Calculated properties

Within MACE-MPA-0 (machine-learned potential), Cd1 La1 S1 Sb1 (space group R-3m) is found to have a volume of 29.0 Å³/atom.
Ca1 Hg2 Mg1 S7 Zn3 (space group Cm) (at 1 GPa) was studied in HSE06, where its volume equals 23.0 Å³/atom.
Within OFR2, Hf2 La2 O5 Se2 (space group I4/mmm) is found to have a volume of 18.1 Å³/atom.
Within PBEsol, Fe2Ni7 intermetallic (space group P-62m) is found to have a volume of 10.6 Å³/atom.
Nb3Mn5Co3Zn intermetallic (space group P3m1) (+0.75% uniaxial strain along [0001]) was studied in PBEsol, where its volume equals 12.3 Å³/atom.
Within PBEsol, V7Rh6 intermetallic (space group R-3m) is found to have a volume of 13.8 Å³/atom.
BiS2 (bismuth sulfide) (space group C2/m) was studied in HSE06, where its volume equals 25.1 Å³/atom.
C14H14N4O4 (space group P-1) (at 1 GPa) was studied in r²SCAN+rVV10, where its volume equals 8.5 Å³/atom. Experimentally, C14H14N4O4 (P-1) at ambient pressure has a volume of 9.93 Å³/atom (298 K, diffraction).
Within PET-OMat-S (machine-learned potential), ScZn3AlO6 (space group R3m) (at 3 GPa) is found to have a volume of 11.4 Å³/atom.
Within r²SCAN, Al1 Ga2 N2 P1 (space group P3m1) (at 10 GPa) is found to have a volume of 13.0 Å³/atom.
Within GFN1-xTB (tight binding), Al1 As1 In2 P2 (space group P3m1) is found to have a volume of 24.8 Å³/atom.
Within mBEEF, Ga4NAs2P (space group R3m) is found to have a volume of 19.4 Å³/atom.
Cr4Ga (space group I4/m) was studied in HSEsol+SOC, where its volume equals 11.4 Å³/atom.
WTaSSe3 (space group C2/m) was studied in r²SCAN+D3(BJ), where its volume equals 20.7 Å³/atom.
ordered Sc0.6In0.2Ga0.2N (space group Imm2) was studied in MACE-MPA-0 (machine-learned potential), where its volume equals 11.4 Å³/atom.
Within GFN1-xTB (tight binding), ordered Ge0.8Si0.2C (space group Cm) (+0.5% uniaxial strain along [010]) is found to have a volume of 12.6 Å³/atom.